Calculated properties

compound; symmetry; case; measured; method; remark; result
CrB-type nickel monoboride; -; strained +4.5% in shear between [100] and [010]; unstrained NiB (Cmcm): band gap 0 eV (metallic, no gap); DFT-LDA; -; calculated E_gap 0.00 eV
rhombohedral Cd5SeTe4; R3m, #160; -3% equibiaxial strain in (0001); unstrained Cd5SeTe4 (alloy, F-43m): band gap 1.43 eV (photoluminescence); HSE06 hybrid DFT; -; calculated E_gap 1.16 eV
trigonal CaVZnF6 (calcium vanadium zinc fluoride); P312, #149; +2.4% equibiaxial strain in (0001); -; CAM-B3LYP; -; total magnetic moment per atom 0.33 μ_B/atom
trigonal GeSi10C; P3m1, #156; (11-20) in-plane biaxial strain of +1.5%, no out-of-plane cell relaxation; -; r2SCAN meta-GGA; without LO-TO splitting; highest optical phonon frequency at Γ 716 cm⁻¹
cubic Hf-Os-Co-Ga compound HfOsCoGa; F-43m, #216; constrained to the HfFeCoGa lattice; -; HSE06 hybrid DFT; -; total magnetic moment per atom 0.01 μ_B/atom
InGaBi2S2; Cm; -; -; HSE06+D3(BJ); -; minimum optical phonon frequency ω_min at the Γ point (imaginary modes negative) 48.14 cm⁻¹
hexagonal elemental fluorine; P63/m, #176; pressurized to 2 GPa; -; PBEsol+D3(BJ); -; volume 13.5 A^3/atom
triclinic Ba2AlGa3O8 (barium aluminum gallium oxide); P1, #1; -; -; GGA-PBEsol; -; bulk modulus B0 81 GPa
trigonal K3NaMoWO8; P3m1, #156; uniaxially strained by -0.5% along [11-20]; -; HSE06 hybrid DFT; -; calculated E_gap 6.31 eV
Cs2KAuF6; Fm-3m; -; -; HSEsol; doubtful: a missing or small moment may come from starting with too little spin, or none; N(E) within ~0.2 eV of EF 1.021 states/eV per atom
zinc-blende AlAs; F-43m; +1.2% shear strain between [001] and [110]; -; GFN1-xTB (tight binding); -; "strain energy 0.361 meV atom⁻¹; τ_shear 0.453 GPa"
anatase-type zirconium oxide; -; +1.2% equibiaxial strain in (110); unstrained ZrO2 (monoclinic, P21/c): highest zone-centre phonon 753 cm⁻¹ (powder, Raman spectroscopy); GGA-PBEsol; without LO-TO splitting; highest optical phonon frequency at Γ 617 cm⁻¹
tetragonal Ca2In2O5 (calcium indium oxide); I-42m, #121; -; -; GGA-PBEsol; -; θD from the mean sound velocity 360.4 K
trigonal ZrTi2Pt3Si3 (zirconium titanium platinum silicide); P3m1, #156; +1% equibiaxial strain in (0001); -; r2SCAN meta-GGA; -; static relative permittivity 21.1
Al4PAs2Sb; P-4m2; -; -; DFT-LDA; -; calculated E_gap 0.94 eV
cubic Sc-Zr compound Sc3Zr; Pm-3m, #221; -; -; r2SCAN meta-GGA; -; "N(E) within ~0.2 eV of EF 1.566 states/eV per atom; orientationally averaged unscreened plasma frequency 2.635 eV; ρ0λ averaged over transport directions 14.95 10⁻¹⁶ Ω m²"